damiaoite (In2Pt) was studied in PBE+SOC, where its average volume per atom equals 23 Å^3/atom. When In2Pt (Fm-3m) is measured, the volume is 21.48 Å³/atom (diffraction).
δ-tungsten mononitride (using the WC cell parameters) was studied in DFT-r2SCAN, where its density of states within about 0.2 eV of the Fermi energy equals 0.493 states/eV per atom, its average band velocity magnitude at E_F equals 7.162 10⁵ m/s, its direction-averaged Drude plasma frequency equals 8.078 eV, its free-carrier plasma energy in the ab plane equals 7.768 eV, its c-axis unscreened plasma energy equals 8.665 eV and its ρ × λ (directional average) equals 5.611 10⁻¹⁶ Ω m².
Al2CuPt [P3m1, No. 156] was studied in DFT-r2SCAN, where its C33 equals 275.1 GPa, its C44 equals 45.41 GPa, its direction-averaged Drude plasma frequency equals 6.544 eV, its free-carrier plasma energy in the ab plane equals 6.196 eV, its c-axis unscreened plasma energy equals 7.189 eV and its ν_H equals 0.348.
Within DFT-PBEsol, InPd2Au [P-3m1, No. 164] (using the AuAg2In cell parameters) is found to have a basal-plane ρ_e-ph at 300 K of 12.57 uOhm cm, a phonon contribution to the c-axis resistivity at 300 K of 15.54 uOhm cm, an electron-phonon coupling parameter of 0.349 and an electron mean free path at 300 K of 10.11 nm.
Within DFT-PBEsol, TiAg2Al [P4mm] is found to have a B_0 of 121 GPa.
Within DFT (LDA), rock-salt rubidium fluoride is found to have a B_0 of 39 GPa. When it is measured, the bulk modulus is 26.2 GPa.
B2 YMg [Pm-3m, No. 221] (uniaxial [110] strain of +2.4%) was studied in DFT-r2SCAN, where its density of states within about 0.2 eV of the Fermi energy equals 1.123 states/eV per atom, its average band velocity magnitude at E_F equals 3.350 10⁵ m/s, its strain energy per atom equals 3.310 meV per atom and its applied uniaxial stress (σ > 0 for tension) equals 1.663 GPa.
MoZr3N4 [P-6m2] was studied in DFT-r2SCAN, where its average volume per atom equals 11 Å^3/atom.